First-principles data

triclinic H1 O4 Rb1 Se1 (P1, #1), point defect F_O (site 5 of 12), 8.33% F doping by r2SCAN+D3(BJ) → calculated widest gap near the Fermi level 2.970 eV, calculated gap between filled and empty levels 0.967 eV
kesterite Cu2ZnSnSe4 (I-4), Co substituting for Cu (site 1 of 2), 1 in 8 by hybrid DFT (HSE06) (remark: doubtful: the moment doesn't fit the electron count, so bands are partly filled on this k-mesh) → calculated widest gap near the Fermi level 0.671 eV, calculated gap between filled and empty levels 0.000 eV, net spin moment of the cell 2.75 μB, largest spin moment on one atom 2.514 μB [measured: undoped Cu2ZnSnSe4 (kesterite, I-4): band gap 0.96 eV (direct, at zone centre, optical absorption)]
monoclinic Cs2 Pb1 Te2 (C2/c, #15) by AM05 → calculated widest gap near the Fermi level 1.733 eV, calculated gap between filled and empty levels 1.733 eV
orthorhombic Cd2 Pb1 Te3 (Pmn21, #31) by DFT (r2SCAN) → calculated widest gap near the Fermi level 1.556 eV, calculated gap between filled and empty levels 1.556 eV
beta-MgMoO4 (C2/m, #12), point defect Ag_Mo (site 1 of 2), 1 in every 4 substituted by PBEsol+SOC (remark: doubtful) → calculated widest gap near the Fermi level 1.433 eV [measured: undoped MgMoO4 (C2/m): band gap 4.97 eV (single crystal, optical absorption edge)]
Cl1 O1 Tl1, 2D sheet by HSEsol → calculated widest gap near the Fermi level 2.197 eV, calculated gap between filled and empty levels 2.197 eV
La2NbO5 (I4/m), Ta substituting for Nb, 1 in 4 by hybrid DFT (HSE06) → calculated widest gap near the Fermi level 2.532 eV, calculated gap between filled and empty levels 2.532 eV
chalcopyrite CuGaS2 (I-42d, #122), point defect Se_Ga, 25% Se doping by DFT (PBEsol) → calculated widest gap near the Fermi level 0.516 eV, calculated gap between filled and empty levels 0.000 eV [measured: undoped CuGaS2 (chalcopyrite, I-42d): band gap 2.44 eV]
monoclinic F5 La1 Zn1 (C2/c, #15), neutral point defect V_Zn, 28-site supercell by DFT (r2SCAN) → calculated widest gap near the Fermi level 5.995 eV, calculated gap between filled and empty levels 0.113 eV
hexagonal LiO by DD-PBE0 → calculated widest gap near the Fermi level 5.955 eV, calculated gap between filled and empty levels 5.955 eV [measured: optical gap 3.0 eV (powder, 295 K, UV/Vis diffuse reflectance)]
tetragonal Ga2 S2 Se1 (I41md, #109), neutral point defect V_Ga, 40-site supercell by GW (G₀W₀@r2SCAN) → calculated widest gap near the Fermi level 2.023 eV, calculated gap between filled and empty levels 2.023 eV
AgInTe2 (I-42d), I substituting for Te, 1 in 16 by hybrid DFT (HSE06) → calculated widest gap near the Fermi level 0.867 eV, calculated gap between filled and empty levels 0.000 eV [measured: undoped AgInTe2 (I-42d): band gap 0.99 eV (300 K, indirect, absorption)]
Sr2HfTe4 (Pbam), neutral O interstitial, 28-atom cell by DFT (r2SCAN) → calculated widest gap near the Fermi level 0.912 eV, calculated gap between filled and empty levels 0.912 eV
trigonal I2 Sr2 Te1 (P-3m1, #164), point defect Cl_Te, 1 in every 7 substituted by HSE06+D3(BJ) → calculated widest gap near the Fermi level 3.581 eV, calculated gap between filled and empty levels 0.000 eV
orthorhombic La1 N2 O1 Ta1 (Pmc21, #26) by HSE12s → calculated widest gap near the Fermi level 2.060 eV, calculated gap between filled and empty levels 2.060 eV [measured: La1 N2 O1 Ta1 (perovskite): optical gap 2.0 eV (powder, from absorption onset wavelength, diffuse reflectance)]
gamma-Na2MoO4, point defect Nb_Mo, 1 in every 4 substituted by hybrid DFT (HSE06) → calculated widest gap near the Fermi level 4.618 eV, calculated gap between filled and empty levels 0.683 eV, net spin moment of the cell 1 μB, largest spin moment on one atom 0.257 μB [measured: undoped Na2MoO4 (Fd-3m): optical gap 4.57 eV (absorption edge from [F(R)hv]^2 plot, UV-Vis diffuse reflectance)]
orthorhombic As1 B5 N3 P1 (Imm2, #44), neutral point defect P_As, 50-site supercell by hybrid DFT (HSE06) → calculated widest gap near the Fermi level 1.443 eV, calculated gap between filled and empty levels 1.443 eV
stannite CuZn2InS4 (I-42m, #121), point defect Cd_Zn, 6.25% Cd doping by hybrid DFT (HSE06) → calculated widest gap near the Fermi level 2.019 eV, calculated gap between filled and empty levels 2.019 eV
monoclinic B1 Ba1 Li1 O3 (P21/c, #14) by PBE0-1/3 → calculated widest gap near the Fermi level 7.706 eV, calculated gap between filled and empty levels 7.706 eV
zinc-blende GaN (F-43m), Li substituting for Ga, 1 in 16 by hybrid DFT (HSE06) → calculated widest gap near the Fermi level 2.862 eV, calculated gap between filled and empty levels 0.000 eV [measured: undoped GaN (zincblende, F-43m): band gap 3.28 eV (0 K)]
monoclinic Bi1 Lu1 O4 (C2/c, #15) by HSE12 → calculated widest gap near the Fermi level 3.125 eV, calculated gap between filled and empty levels 2.887 eV
post-perovskite NaNiF3, neutral point defect V_F (site 1 of 2), 30-site supercell by HSEsol (remark: not the ground state; doubtful) → calculated widest gap near the Fermi level 2.393 eV
CoZnSnO4 (Imma), neutral Co vacancy, 28-atom cell by r2SCAN+rVV10 → calculated widest gap near the Fermi level 0.345 eV, calculated gap between filled and empty levels 0.086 eV
rhombohedral Li1 Nb1 O6 Sc2 (R3, #146), point defect Ti_Nb, 1 in every 4 substituted by HISS → calculated widest gap near the Fermi level 4.559 eV, calculated gap between filled and empty levels 1.201 eV, net spin moment of the cell 1 μB
orthorhombic Br3 Cl1 Ge1 Rb2 (Immm, #71), neutral point defect V_Cl, 35-site supercell by SOGGA → calculated widest gap near the Fermi level 1.111 eV, calculated gap between filled and empty levels 0.000 eV
double perovskite MgLa2GeO6, point defect Si_Ge, 1 in every 4 substituted by hybrid DFT (HSE06) → calculated widest gap near the Fermi level 5.979 eV, calculated gap between filled and empty levels 5.979 eV
orthorhombic K1 Nb1 O3 (Amm2, #38), point defect Zr_Nb, 1 in every 8 substituted by WC → calculated widest gap near the Fermi level 2.026 eV, calculated gap between filled and empty levels 0.000 eV
SrLaAgS2Te (Cmcm), neutral Te-on-S antisite, 36-atom cell by hybrid DFT (HSE06) → calculated widest gap near the Fermi level 1.792 eV, calculated gap between filled and empty levels 1.792 eV
SnPt2SSe5 (P3m1), neutral Se vacancy (site 3 of 5), 36-atom cell by HSE06+D3(BJ) → calculated widest gap near the Fermi level 0.653 eV, calculated gap between filled and empty levels 0.653 eV
monoclinic Al6 As1 N2 P3 (Cm, #8) by hybrid DFT (HSE06) → calculated widest gap near the Fermi level 1.396 eV, calculated gap between filled and empty levels 1.396 eV
triclinic Pb7 S3 Se2 Te2 (P1, #1), point defect Sb_Se (site 2 of 2), 1 in every 4 substituted by hybrid DFT (HSE06) → calculated widest gap near the Fermi level 0.547 eV, calculated gap between filled and empty levels 0.000 eV
orthorhombic Cd1 F7 Tl1 Zr1 (Cmcm, #63) by DD-RSH-CAM → calculated widest gap near the Fermi level 8.332 eV, calculated gap between filled and empty levels 8.332 eV